{"formula": "ilmenite CdSnO₃", "sg": "R-3, No. 148", "case": "neutral oxygen self-interstitial, cell size N_atoms = 40", "expt.": "undoped CdSnO3 (ilmenite, R-3): band gap = 3.07 eV", "xc": "DFT (LDA)", "computed width of the largest electronic gap close to EF [eV]": 0.868, "computed HOMO-LUMO gap [eV]": 0.868}
{"formula": "stishovite (SiO₂)", "case": "nitrogen atom occupying an oxygen lattice site, 12.5% N doping, +1% biaxial strain in the (001) plane", "expt.": "undoped SiO2 (P42/mnm): optical gap = 8.75 eV (single crystal, 290 K, optical absorption threshold)", "xc": "PBE+D3(BJ)", "computed width of the largest electronic gap close to EF [eV]": 3.198, "computed HOMO-LUMO gap [eV]": 0.209}
{"formula": "Mo2S3Se", "sg": "Pmm2", "case": "Cl substituting for Se, 1 in 4", "expt.": "Mo2S3Se (alloy, P63/mmc): optical gap = 1.79 eV (1 layer, photoluminescence)", "xc": "hybrid DFT (HSE06)", "computed width of the largest electronic gap close to EF [eV]": 0.519, "computed HOMO-LUMO gap [eV]": 0.000, "cell spin magnetic moment [μB]": 1, "maximum site-projected spin moment [μB]": 0.312}
{"formula": "SnGe₃Si₂N₈", "sg": "Pm, No. 6", "case": "carbon atom occupying a nitrogen lattice site (site 1 of 8), x_C = 6.25%", "xc": "DFT (r2SCAN)", "computed width of the largest electronic gap close to EF [eV]": 1.226, "computed HOMO-LUMO gap [eV]": 1.226}
{"formula": "NaCrSe₂", "sg": "R-3m, No. 166", "case": "magnesium atom occupying a chromium lattice site, x_Mg = 25%", "xc": "DFT (LDA)", "remark": "doubtful: the moment doesn't fit the electron count, so bands are partly filled on this k-mesh", "computed width of the largest electronic gap close to EF [eV]": 0.494, "computed HOMO-LUMO gap [eV]": 0.000}
{"formula": "HfZrO₄", "sg": "P-4m2, No. 115", "case": "yttrium atom occupying a hafnium lattice site, x_Y = 25%", "xc": "HSEsol", "computed width of the largest electronic gap close to EF [eV]": 5.507, "computed HOMO-LUMO gap [eV]": 0.000, "cell spin magnetic moment [μB]": 1, "maximum site-projected spin moment [μB]": 0.087}
{"formula": "HfGeO4", "sg": "Cmmm", "xc": "PBE0@PBE", "computed width of the largest electronic gap close to EF [eV]": 3.974, "computed HOMO-LUMO gap [eV]": 3.974}
{"formula": "Ge₃Si₇", "sg": "R3m, No. 160", "expt.": "Si0.7Ge0.3 (alloy, amorphous): optical gap = 1.55 eV (film, hydrogenated (a-Si1-xGex:H), glow discharge)", "xc": "DFT-PBEsol", "computed width of the largest electronic gap close to EF [eV]": 0.471, "computed HOMO-LUMO gap [eV]": 0.471}
{"formula": "SiC", "sg": "Amm2, No. 38", "case": "neutral hydrogen at an interstitial site, (001) biaxial strain ε = +3% (indexed on the ordered crystal's axes), 32 atoms per cell", "expt.": "undoped SiC (4H, P63mc): band gap = 3.26 eV (indirect)", "xc": "PW91", "computed width of the largest electronic gap close to EF [eV]": 0.348, "computed HOMO-LUMO gap [eV]": 0.000}
{"formula": "Mg₄Zn₃O₇", "sg": "C2/m, No. 12", "case": "neutral zinc vacancy (site 2 of 2), cell size N_atoms = 56", "xc": "DFT-PBE", "remark": "doubtful: the moment doesn't fit the electron count, so bands are partly filled on this k-mesh", "computed width of the largest electronic gap close to EF [eV]": 2.292, "computed HOMO-LUMO gap [eV]": 0.000}
{"formula": "HfZr3O8", "sg": "I-42m", "case": "neutral Zr interstitial, 24-atom cell", "xc": "HSEsol", "computed width of the largest electronic gap close to EF [eV]": 2.419, "computed HOMO-LUMO gap [eV]": 1.123}
{"formula": "HfTiO₄", "sg": "P2₁2₁2, No. 18", "expt.": "HfTiO4 (orthorhombic, Pbcn): optical gap = 3.42 eV (nanostructure, nanocrystalline sputtered film, allowed indirect transition, optical transmission)", "xc": "mBJ", "computed width of the largest electronic gap close to EF [eV]": 3.660, "computed HOMO-LUMO gap [eV]": 3.660}